{"compound": "ordered In0.75Al0.25Se", "space_group": "I-42m", "method": "PET-OMat-S (machine-learned potential)", "remark": "without LO-TO splitting", "highest phonon wavenumber at q = 0 (without LO–TO splitting) [cm⁻¹]": 340}
{"compound": "germanium", "space_group": "Ia-3", "method": "GFN1-xTB (tight binding)", "atomic volume [Å^3/atom]": 22.6, "experimental value": "Ge (Fd-3m): volume = 22.64 Å³/atom (298 K, diffraction)"}
{"compound": "cobalt nickel cadmium nitride Co3Ni3Cd2N2", "space_group": "Pmmm", "system": "+1.5% uniaxial strain along [100]", "method": "r2SCAN", "electronic DOS in a window of about ±0.2 eV centered on the Fermi energy [states/eV per atom]": 0.469, "spin polarisation near the Fermi level [%]": -53.54, "maximum site-projected spin moment [Bohr magnetons]": 1.375}
{"compound": "Ba2RuTaO6", "space_group": "P4/mmm", "method": "LDA", "magnetization M [μB/atom]": 0.06}
{"compound": "La2AlRuSe6", "space_group": "P4/mmm", "method": "LDA", "atomic volume [Å^3/atom]": 22.5}
{"compound": "ordered Si0.125Ge0.875", "space_group": "P-43m", "system": "-2% biaxial strain in the (110) plane", "method": "r2SCAN", "ΔE vs. the undeformed cell [meV per atom]": 10.05, "mean in-plane normal stress in the tension-positive convention [GPa]": -3.771}
{"compound": "ordered MgS0.6Se0.4", "space_group": "R3m", "method": "PET-MAD-S 1.6+D3(BJ) (machine-learned potential)", "atomic volume [Å^3/atom]": 23.7}
{"compound": "L11 NiCu", "system": "-2.4% uniaxial strain along [1-100]", "method": "LDA", "atomic volume [Å^3/atom]": 10.3}
{"compound": "cristobalite-like germanium(IV) selenide", "space_group": "I-42d", "system": "-2.4% uniaxial strain along [100], other dimensions held", "method": "HSE06", "remark": "doubtful: it includes the strain energy of another functional's geometry", "ΔE vs. the undeformed cell [meV per atom]": 7.731}
{"compound": "B35 iron monogermanide", "system": "+3.6% shear strain between [0001] and [1-100]", "method": "RPBE", "magnetization M [μB/atom]": 0.66, "experimental value": "FeGe (P213): net moment = 0.5 μB/atom (on a bulk sample)"}
{"compound": "ordered Mg0.5Hg0.5Se", "space_group": "P-4m2", "method": "CHGNet 0.3.0 (machine-learned potential)", "elastic stiffness coefficient c44 [GPa]": 6.30, "polycrystalline Poisson's ratio ν (Hill average)": 0.432, "longitudinal sound speed in the polycrystalline material [km/s]": 2.996, "polycrystalline shear wave velocity [km/s]": 1.037, "Debye temperature (elastic) [K]": 114.3}
{"compound": "Co2NiCu intermetallic", "space_group": "P-6m2", "method": "PBE", "lattice parameter a [Å]": 2.497, "unit cell dimension c [Å]": 8.274, "ρ_calc [g cm⁻³]": 8.926, "average distance from each atom to its closest neighbor [Å]": 2.477}
{"compound": "BaSr2Ge3O9", "space_group": "P4/mmm", "system": "on the lattice of BaSr2Sn3O9", "method": "PBEsol", "electronic DOS in a window of about ±0.4 eV centered on the Fermi energy [states/eV per atom]": 0.319}
{"compound": "CrS2", "space_group": "P-3m1", "method": "LDA", "magnetization M [μB/atom]": 0.69}
{"compound": "zinc scandium oxide Zn2Sc2O5", "space_group": "P63/mmc", "system": "-2.25% biaxial strain in the (11-20) plane", "method": "PBEsol", "calculated band-gap energy [eV]": 2.47}
{"compound": "Sn3SSeTe", "space_group": "I4mm", "system": "-1% biaxial strain in the (100) plane", "method": "CHGNet 0.3.0 (machine-learned potential)", "atomic volume [Å^3/atom]": 29.0}
{"compound": "Ag2CuAl", "space_group": "Pmm2", "method": "PBE+SOC", "electronic DOS in a window of about ±0.2 eV centered on the Fermi energy [states/eV per atom]": 0.315}
{"compound": "ordered Ta0.2Nb0.8C", "space_group": "C2/m", "system": "+3% uniaxial strain along [010], other dimensions held", "method": "PBEsol", "electronic DOS in a window of about ±0.2 eV centered on the Fermi energy [states/eV per atom]": 0.356, "ΔE vs. the undeformed cell [meV per atom]": 16.84, "uniaxial stress (tension positive) [GPa]": 16.14}
{"compound": "calcium manganese selenide CaMnSe3", "space_group": "I4/m", "system": "+0.75% biaxial strain in the (110) plane", "method": "PBE", "remark": "not the ground state; doubtful: the cell's symmetry or starting geometry may have kept it from a lower structure", "magnetization M [μB/atom]": 0.01}
{"compound": "InGa2Al2As5", "space_group": "Cm", "system": "+2% uniaxial strain along [010]", "method": "PBE", "calculated minimum direct band gap [eV]": 0.495}
{"compound": "barium lead tin oxide Ba4PbSn5O15", "space_group": "P4/mmm", "method": "MACE-MPA-0 (machine-learned potential)", "remark": "without LO-TO splitting", "highest phonon wavenumber at q = 0 (without LO–TO splitting) [cm⁻¹]": 668}
{"compound": "Sn2PbSeTe2", "space_group": "P3m1", "method": "PBEsol", "bulk modulus B [GPa]": 49}
{"compound": "CdSnN2", "space_group": "P3m1", "method": "LAK", "electronic DOS in a window of about ±0.2 eV centered on the Fermi energy [states/eV per atom]": 0.120}
{"compound": "Sr", "space_group": "Im-3m", "method": "PET-OMAD-S (machine-learned potential)", "atomic volume [Å^3/atom]": 51.1, "experimental value": "Sr (Fm-3m): volume = 56.32 Å³/atom (diffraction)"}
{"compound": "lead tin titanium oxide Pb3SnTi2O9", "space_group": "P4mm", "method": "LDA+U", "hole conductivity effective mass (directional harmonic mean) [m₀]": 0.604}
{"compound": "ZrO2", "space_group": "P42/nmc", "system": "-3% biaxial strain in the (100) plane", "method": "PBE", "ΔE vs. the undeformed cell [meV per atom]": 18.88, "mean in-plane normal stress in the tension-positive convention [GPa]": -8.943}
{"compound": "L10 NiFe", "space_group": "P4/mmm", "system": "at 6 GPa", "method": "PBEsol", "atomic volume [Å^3/atom]": 10.5, "experimental value": "NiFe (P4/mmm) at ambient pressure: volume = 11.49 Å³/atom (diffraction)"}
{"compound": "ZnCu2 intermetallic", "space_group": "I4/mmm", "method": "PBE", "electronic DOS in a window of about ±0.2 eV centered on the Fermi energy [states/eV per atom]": 0.299, "average Fermi velocity [10⁵ m/s]": 10.82}
{"compound": "tin hafnium titanium oxide Sn2HfTiO6", "space_group": "I4mm", "system": "at 12 GPa", "method": "PET-OMat-S (machine-learned potential)", "atomic volume [Å^3/atom]": 12.5}
{"compound": "Ta2O5", "space_group": "Pmmn", "system": "-0.75% biaxial strain in the (100) plane", "method": "PBE", "atomic volume [Å^3/atom]": 14.0, "experimental value": "unstrained Ta2O5 (Pmmm): volume = 12.73 Å³/atom (diffraction)"}
{"compound": "BaSrTi2O6", "space_group": "P4mm", "system": "+3% biaxial strain in the (001) plane, other dimensions held", "method": "PBEsol", "remark": "without LO-TO splitting", "highest phonon wavenumber at q = 0 (without LO–TO splitting) [cm⁻¹]": 750}
{"compound": "GeBiInTe4", "space_group": "I-4m2", "method": "PBE", "atomic volume [Å^3/atom]": 32.7}